{"compound": "cubic BH10Li4N3", "space_group": "I213, cubic", "method": "r2SCAN meta-GGA", "remark": "without LO-TO splitting", "highest-frequency Γ mode without LO–TO splitting [cm^-1]": 3497}
{"compound": "NiP", "space_group": "Pbca", "method": "r2SCAN meta-GGA", "remark": "without LO-TO splitting", "highest-frequency Γ mode without LO–TO splitting [cm^-1]": 387}
{"compound": "triclinic CuNi9O10 (copper nickel oxide)", "space_group": "P-1, triclinic", "method": "r²SCAN+U", "remark": "without LO-TO splitting", "highest-frequency Γ mode without LO–TO splitting [cm^-1]": 543}
{"compound": "monoclinic TlHg5Cl11 (thallium mercury chloride)", "space_group": "C2/m, monoclinic", "method": "r²SCAN+rVV10", "remark": "without LO-TO splitting", "highest-frequency Γ mode without LO–TO splitting [cm^-1]": 354}
{"compound": "triclinic AgC2F6O6S2", "space_group": "P-1, triclinic", "measured": "highest zone-centre phonon 1278 cm⁻¹ (Raman spectroscopy)", "method": "r²SCAN+rVV10", "remark": "without LO-TO splitting", "highest-frequency Γ mode without LO–TO splitting [cm^-1]": 1266}
{"compound": "Mg3P2", "space_group": "P42/nmc", "method": "r2SCAN meta-GGA", "remark": "without LO-TO splitting", "highest-frequency Γ mode without LO–TO splitting [cm^-1]": 406}
{"compound": "monoclinic Br2Mn4O7SiTe", "space_group": "P21/m, monoclinic", "method": "r²SCAN+U+rVV10", "remark": "without LO-TO splitting", "highest-frequency Γ mode without LO–TO splitting [cm^-1]": 927}
{"compound": "rhombohedral NiSnO3 (nickel tin oxide)", "space_group": "R-3, rhombohedral", "method": "r²SCAN+U", "remark": "without LO-TO splitting", "highest-frequency Γ mode without LO–TO splitting [cm^-1]": 636}